Computed values

* KAg3Br4 in Pm-3m: LDA directionally averaged hole effective mass (harmonic mean) 0.617 m_0
* tetragonal GeO$_2$, at 1.5 gigapascals: PBEsol directionally averaged hole effective mass (harmonic mean) 1.266 m_0, isotropic shear modulus μ (Hill approximation) 132.2 GPa, Young's modulus (Voigt–Reuss–Hill average) 334.5 GPa, C$_{11}$ 297.5 GPa, C$_{12}$ 183.7 GPa; vs experiment: GeO2 (P42/mnm) at ambient pressure: C11 337.2 GPa (single crystal, ultrasonics), C12 188.2 GPa (single crystal, ultrasonics); GeO2 (tetragonal, P42/mnm) at ambient pressure: shear modulus 150 GPa, Young's modulus 378 GPa
* otavite (CdCO$_3$): PBEsol directionally averaged hole effective mass (harmonic mean) 1.615 m_0, isotropic shear modulus μ (Hill approximation) 34.23 GPa, Young's modulus (Voigt–Reuss–Hill average) 92.43 GPa, C$_{11}$ 186.6 GPa, C$_{12}$ 98.97 GPa, C$_{13}$ 78.70 GPa
* NaInO2 in R-3m, -2.25% uniaxial strain along [0001], other dimensions held: PBE+D3(BJ) (remark: doubtful) directionally averaged hole effective mass (harmonic mean) 1.481 m_0
* wurtzite CdSe in No. 186: WC directionally averaged hole effective mass (harmonic mean) 0.159 m_0; vs experiment: hole mass 0.6 m_e (density-of-states)
* w-AlN: GLLB-SC directionally averaged hole effective mass (harmonic mean) 0.727 m_0
* 3C-SiC, sheared by +1.8% between the [001] and [110] axes: PBE directionally averaged hole effective mass (harmonic mean) 0.515 m_0; vs experiment: unstrained SiC (3C, F-43m): hole mass 0.45 m_e
* rosiaite-type PbSb$_2$O$_6$, (0001) plane strained biaxially by +2%: GLLB-SC directionally averaged hole effective mass (harmonic mean) 0.800 m_0